When the reaction HfCp(NMe2)3 → Hf(C5H5)(NMe2)2* + NMe2* (HfCp(NMe2)3 = (cyclopentadienyl)tris(dimethylamido)hafnium) at a full inhibitor layer of hexafluoroacetylacetone (enol) (bound by Hhfac → C5HO2F6* + ½ H2; 2.7 per nm²) on bare copper(111) (1.48 nm² supercell, gas pressure 10 Pa) is calculated with transition-state theory on optB88-vdW//r²SCAN+rVV10 (remark: not checked against measurements; from a constrained structure, not a true saddle; the inhibitors move aside, over an unknown barrier; with estimated vibrations), the log10 of the surface reaction rate constant relative to the adsorbed state, k in s⁻¹, T = 250 °C is -16.1.
We ran harmonic transition-state theory on rev-vdW-DF2 on the reaction CH2C* → CHC* + H* on Mo/N-terminated β-Mo2N(001) (remark: this method missed its lab check on barriers; the program warned about an electronic state) and found that its log10 k<sub>fwd</sub> (s⁻¹) at 200 °C is 6.1, its log10 k<sub>fwd</sub> (s⁻¹) at 300 °C is 7.4, its log10 k<sub>fwd</sub> (s⁻¹) at 400 °C is 8.2 and its log₁₀(k_−1/s⁻¹), reverse step, per site with θ = 1 for each reacting adsorbate, T = 300 °C is 8.7.
When a Sc<sub>Cu</sub> center in khatyrkite (CuAl<sub>2</sub>) is calculated with r²SCAN (remark: not checked against measurements), the minimum principal component of the elastic dipole tensor (positive = expansive) is 3.6 eV, the median of the three elastic dipole tensor eigenvalues (positive when the crystal tends to expand) is 13.4 eV and the elastic dipole tensor, max. principal value (> 0 for expansion) is 22.1 eV.
When the reaction Pt(CH3)2(cod)* → Pt(CH3)(cod)* + CH3* on Si-terminated PtSi(011) (axes b < a < c) (cod: 1,5-cyclooctadiene) is calculated with optB88-vdW//rev-vdW-DF2 (remark: the same calculation in rev-vdW-DF2 missed its lab check; it probably has a faster way to split; DFT didn't follow the whole path), the energy barrier for the surface reaction from the adsorbed initial state is 0.44 eV and the E<sub>TS</sub> − E(gas-phase reactant) is -1.69 eV.
We ran r²SCAN+rVV10//rev-vdW-DF2 on the dissociation of SiH<sub>3</sub>OC(CH<sub>3</sub>)(CHC(CH<sub>3</sub>)(O))* into acac* and SiH<sub>3</sub>* on Si-terminated IrSi(011) (b < a < c setting) (acac: acetylacetonate) (remark: the same calculation in rev-vdW-DF2 missed its lab check; a lower, chelated state may have been missed; the path may rise further; it probably has a faster way to split; only an estimate, as no saddle converged; further bonds break past the saddle) and found that its energy barrier for the surface reaction from the adsorbed initial state is 1.01 eV.
We ran r²SCAN on RuSb (Pnma) and found that its a-axis length is 5.8756 Å, its cell parameter along the b axis is 3.821 Å and its c-axis length is 6.5948 Å. Experimentally, RuSb (Pnma) has a = 5.961, b = 3.702, c = 6.58 Å (diffraction, on the paper's own axes).
We ran r²SCAN on Ca and Ti co-doped wurtzite AlN (8.33% and 8.33% of cation sites, respectively) ((0001) film, -1% biaxial strain, one Al<sub>40</sub>Ca<sub>4</sub>Ti<sub>4</sub>N<sub>48</sub> SQS) (remark: the same calculation in r2SCAN+rVV10 missed its lab check) and found that its thickness-mode electromechanical coupling coefficient kt² is 5.8 %.
We ran r²SCAN-D4//rev-vdW-DF2 on solid Ga(C5H7O3)3 (C5H7O3 has SMILES COC(=O)C=C(C)[O-]) (molecular solid, P-1, 2 f.u. per primitive cell, assumed isostructural with the aluminum analogue) (remark: the same calculation in rev-vdW-DF2 missed its lab check on differences between like compounds) and found that its static-lattice sublimation energy is 135.7 kJ/mol, its ΔH<sub>sub</sub>(298 K) estimated as ΔE<sub>static</sub> − 2RT is 130.8 kJ/mol and its D4 dispersion contribution to the static sublimation energy is 79.0 kJ/mol.
When gaseous AlMe(NSi2H6) (name: (disilylamido)(methyl)aluminium) is calculated with ωB97M-V//ωB97X-D3(BJ) (remark: not checked against measurements), the AEA is 1.52 eV.
We ran PBE0-D3(BJ)/SMD//B3LYP-D4 on the aqueous-phase scission of the Si-O linkage by H<sub>2</sub>SO<sub>4</sub> in the Si(CH<sub>3</sub>)<sub>3</sub>-OSiH<sub>3</sub> cluster representing a low-κ SiCOH dielectric (explicit solvation by 3 extra waters, 1 molar etchant in preassociated form, direct channel, not via an adduct) (remark: this method missed its lab check; the change with temperature is unreliable) and found that its log10 of the per-bond transition state theory rate in s⁻¹ at 80 °C with 1 M preformed etchant complex is -3.1 and its log10 of the per-bond transition state theory rate in s⁻¹ at 160 °C with 1 M preformed etchant complex is -1.6.
We ran scalar-relativistic MP2 on the Si–Ni pair (neutral atoms, isolated) (energies in the center-of-mass system, collision at zero impact parameter, lowest state found) (remark: not checked against measurements; less sure, as one determinant describes the pair poorly) and found that its classical turning point at 100 eV is 0.872 Å.
We ran harmonic transition-state theory on RPBE//rev-vdW-DF2 on the decomposition of surface-bound C<sub>2</sub>H<sub>5</sub> to surface-bound CH<sub>3</sub>CH and hydrogen adatom on Rh(211) and found that its log10 k<sub>fwd</sub> (s⁻¹) at 200 °C is 10.4, its log10 k<sub>fwd</sub> (s⁻¹) at 300 °C is 10.8, its log10 k<sub>fwd</sub> (s⁻¹) at 400 °C is 11.2 and its log₁₀(k_−1/s⁻¹), reverse step, per site with θ = 1 for each reacting adsorbate, T = 300 °C is 8.4.
We ran r²SCAN ΔSCF on r²SCAN+rVV10 geometries on a Mo atom (in ClMoO2; bonded to 2 O and Cl, and to 2 Pd of the surface) of the adsorbed product of the step MoO2Cl2 → MoO2Cl* + Cl* on clean (111) surface of palladium (areal coverage of 0.95 per square nanometer) (remark: its lab check passed, but had no case like this; its calibration, in a metal, may not carry over; the product may have lower forms; less sure for a transition metal in a compound) and found that its BE(Mo 3d5/2) relative to the Fermi edge with single-line experimental calibration is 229.81 eV.
When atomic H adsorbed on hydroxylated α-Al2O3(0001), with 5.1 terminal OH and 5.1 bridging OH per nm² (surface concentration 0.73E14 cm-2) is calculated with RPBE-D3//r²SCAN+rVV10 (remark: not checked against measurements), the electronic adsorption energy ΔE<sub>ads</sub>, exothermic negative is -0.15 eV and the E(adsorbate/surface) − E(surface) − ½E(H<sub>2</sub>) is 2.14 eV.
We ran LDA on Gd-doped wurtzite Al<sub>0.83</sub>Sc<sub>0.17</sub>N with Gd on 4.17% of cation sites (zero stress, one Al<sub>38</sub>Sc<sub>8</sub>Gd<sub>2</sub>N<sub>48</sub> special quasirandom structure (SQS), single-domain) (remark: not checked against measurements) and found that its piezoelectric constant e<sub>33</sub> is 2.11 C/m2, its piezoelectric constant e<sub>31</sub> is -0.73 C/m2, its piezoelectric constant e<sub>15</sub> is -0.35 C/m2 and its effective piezoelectric stress coefficient e<sub>31</sub>,f of a clamped film is -1.79 C/m2.
We ran ωB97M-V without VV10//ωB97X-D3(BJ) on gaseous MoMeF4 (name: tetrafluoro(methyl)molybdenum) and found that its permanent dipole moment (PDM) is 1.86 D.